Computed values

stannite CuZn2InS4 (space group I-42m) was studied in r2SCAN meta-GGA, where its elastic stiffness c44 equals 45.49 GPa, its ν_VRH equals 0.319, its longitudinal wave velocity of the polycrystalline aggregate equals 5.154 km/s, its S-wave velocity of the polycrystalline material equals 2.657 km/s and its elastic-constant Debye temperature TD equals 324.5 K. In experiments on CuZn2InS4 (sphalerite, cation-disordered, F-43m), the Debye temperature is 296 K (ceramic, calorimetric, heat capacity).
Within EAM (force field), Ti₂NiAl₃ (space group P6₃/mmc, #194) (remark: doubtful: it relaxed to a cell whose proportions differ from the given one's by over 8%) is found to have an elastic stiffness c44 of 22.62 GPa, a ν_VRH of 0.374, a longitudinal wave velocity of the polycrystalline aggregate of 5.459 km/s, a S-wave velocity of the polycrystalline material of 2.452 km/s and an elastic-constant Debye temperature TD of 327.0 K.
Within DFT (PBEsol), Ru₂Pt₂NiAl₅ (space group P4/mmm, #123) is found to have an elastic stiffness c44 of 104.1 GPa, a ν_VRH of 0.315, a longitudinal wave velocity of the polycrystalline aggregate of 5.673 km/s, a S-wave velocity of the polycrystalline material of 2.951 km/s and an elastic-constant Debye temperature TD of 414.9 K.
Within SevenNet-l3i5 (machine-learned potential), Sc₃ZnAl₂ (space group P4/mmm, #123) (remark: doubtful: it relaxed to a cell whose proportions differ from the given one's by over 8%) is found to have an elastic stiffness c44 of 42.80 GPa, a ν_VRH of 0.352, a longitudinal wave velocity of the polycrystalline aggregate of 5.554 km/s, a S-wave velocity of the polycrystalline material of 2.652 km/s and an elastic-constant Debye temperature TD of 332.9 K.
Ag₃Cu₇ (space group P4/mmm, #123) was studied in PET-MAD-S 1.6 (machine-learned potential), where its elastic stiffness c44 equals 69.65 GPa, its ν_VRH equals 0.385, its longitudinal wave velocity of the polycrystalline aggregate equals 4.022 km/s, its S-wave velocity of the polycrystalline material equals 1.740 km/s and its elastic-constant Debye temperature TD equals 247.4 K.
Within PET-OMAD-S (machine-learned potential), La2Rh2Bi (space group P4/mbm) is found to have an elastic stiffness c44 of 26.95 GPa, a ν_VRH of 0.377, a longitudinal wave velocity of the polycrystalline aggregate of 3.427 km/s, a S-wave velocity of the polycrystalline material of 1.523 km/s and an elastic-constant Debye temperature TD of 179.6 K.
FeAlGe (space group P4/nmm, #129) was studied in PET-OMat-S (machine-learned potential), where its elastic stiffness c44 equals 61.11 GPa, its ν_VRH equals 0.262, its longitudinal wave velocity of the polycrystalline aggregate equals 6.125 km/s, its S-wave velocity of the polycrystalline material equals 3.477 km/s and its elastic-constant Debye temperature TD equals 473.1 K.
Pb₆STe₅ (space group P3̄m1, #164) was studied in PET-OMat-S (machine-learned potential), where its elastic stiffness c44 equals 31.66 GPa, its ν_VRH equals 0.290, its longitudinal wave velocity of the polycrystalline aggregate equals 2.868 km/s, its S-wave velocity of the polycrystalline material equals 1.560 km/s and its elastic-constant Debye temperature TD equals 160.0 K.
Within MACE-MPA-0 (machine-learned potential), BaSrAg₈Zn₂ (space group P6̄m2, #187) is found to have an elastic stiffness c44 of 19.14 GPa, an ω_max(Γ) of the simulation cell of 165.2 1/cm, a ΔE_mix vs. P6̄m2 SrAg₄Zn and P6̄m2 BaAg₄Zn of 0.507 meV atom⁻¹, a ν_VRH of 0.333, a longitudinal wave velocity of the polycrystalline aggregate of 3.189 km/s and a S-wave velocity of the polycrystalline material of 1.596 km/s.
Within DFT (PBEsol), Ca3Pd2Ga3Ge (space group P-62m) is found to have an elastic stiffness c44 of 38.51 GPa, a ν_VRH of 0.293, a longitudinal wave velocity of the polycrystalline aggregate of 4.341 km/s, a S-wave velocity of the polycrystalline material of 2.349 km/s and an elastic-constant Debye temperature TD of 287.8 K.
Within SevenNet-l3i5 (machine-learned potential), Pt₈Sn (space group I4/mmm, #139) is found to have an elastic stiffness c44 of 59.24 GPa, an ω_max(Γ) of the simulation cell of 151.8 1/cm, a ν_VRH of 0.407, a longitudinal wave velocity of the polycrystalline aggregate of 3.826 km/s, a S-wave velocity of the polycrystalline material of 1.513 km/s and an elastic-constant Debye temperature TD of 201.5 K.
La₅TlS₄ (space group I4/m, #87) was studied in PET-MAD-S 1.6 (machine-learned potential), where its elastic stiffness c44 equals 22.85 GPa, its ω_max(Γ) of the simulation cell equals 236.1 1/cm, its ν_VRH equals 0.297, its longitudinal wave velocity of the polycrystalline aggregate equals 4.388 km/s, its S-wave velocity of the polycrystalline material equals 2.356 km/s and its elastic-constant Debye temperature TD equals 259.8 K.
Within MACE-MPA-0 (machine-learned potential), Co₁₁Cu₃ (space group P6̄m2, #187) is found to have an elastic stiffness c44 of 61.50 GPa and a ν_VRH of 0.312.
Cs3Ag3P2 (space group R-3m) was studied in HSE06 hybrid DFT, where its elastic stiffness c44 equals 8.38 GPa, its ν_VRH equals 0.341, its longitudinal wave velocity of the polycrystalline aggregate equals 2.448 km/s, its S-wave velocity of the polycrystalline material equals 1.203 km/s and its elastic-constant Debye temperature TD equals 126.0 K.
Be₂SnGeP₄ (space group I4̄, #82) was studied in PET-OMAD-S (machine-learned potential), where its elastic stiffness c44 equals 62.65 GPa, its ν_VRH equals 0.240, its longitudinal wave velocity of the polycrystalline aggregate equals 6.237 km/s, its S-wave velocity of the polycrystalline material equals 3.646 km/s and its elastic-constant Debye temperature TD equals 456.0 K.
Within SG4, Rb₂MgFeH₆ (space group P3̄m1, #164) is found to have an elastic stiffness c44 of 6.77 GPa, a ν_VRH of 0.236, a longitudinal wave velocity of the polycrystalline aggregate of 3.705 km/s, a S-wave velocity of the polycrystalline material of 2.176 km/s and an elastic-constant Debye temperature TD of 292.9 K.
Within GFN1-xTB (tight binding), Al₄NPAs₂ (space group I4̄2m, #121) is found to have an elastic stiffness c44 of 39.94 GPa, an ω_max(Γ) of the simulation cell of 442.2 1/cm, a ν_VRH of 0.305, an empirical Vickers hardness estimate of 4.968 GPa, a longitudinal wave velocity of the polycrystalline aggregate of 5.900 km/s and a S-wave velocity of the polycrystalline material of 3.127 km/s.
Within DFT (PBEsol), CuInSn (space group F-43m) is found to have an elastic stiffness c44 of 22.33 GPa, a ν_VRH of 0.346, a longitudinal wave velocity of the polycrystalline aggregate of 3.700 km/s, a S-wave velocity of the polycrystalline material of 1.797 km/s and an elastic-constant Debye temperature TD of 218.0 K.
Within MACE-MPA-0 (machine-learned potential), Al₃B₄N₆As (space group R3m, #160) is found to have an elastic stiffness c44 of 86.75 GPa and a ν_VRH of 0.317.
Y₃Cu₂Al (space group P4/mmm, #123) was studied in SevenNet-0 (machine-learned potential), where its elastic stiffness c44 equals 25.03 GPa, its ν_VRH equals 0.354, its longitudinal wave velocity of the polycrystalline aggregate equals 4.381 km/s, its S-wave velocity of the polycrystalline material equals 2.085 km/s and its elastic-constant Debye temperature TD equals 249.0 K.
Within MEAM (force field), MnFe₃CoNi (space group P4mm, #99) is found to have an elastic stiffness c44 of 74.84 GPa, a ν_VRH of 0.357, a longitudinal wave velocity of the polycrystalline aggregate of 5.599 km/s, a S-wave velocity of the polycrystalline material of 2.644 km/s and an elastic-constant Debye temperature TD of 390.4 K.
Within SevenNet-0 (machine-learned potential), Ti₃Ru₂Fe (space group P4/mmm, #123) is found to have an elastic stiffness c44 of 29.90 GPa and a ν_VRH of 0.412.
VPd₂Au (space group R3m, #160) was studied in MACE-MPA-0 (machine-learned potential), where its elastic stiffness c44 equals 27.83 GPa, its ν_VRH equals 0.387, its longitudinal wave velocity of the polycrystalline aggregate equals 3.991 km/s, its S-wave velocity of the polycrystalline material equals 1.715 km/s and its elastic-constant Debye temperature TD equals 230.2 K.
Within PET-OMat-S (machine-learned potential), Rb2NiH4 (space group I4/mmm) is found to have an elastic stiffness c44 of 5.17 GPa, a ν_VRH of 0.292, a longitudinal wave velocity of the polycrystalline aggregate of 2.864 km/s, a S-wave velocity of the polycrystalline material of 1.552 km/s and an elastic-constant Debye temperature TD of 189.6 K.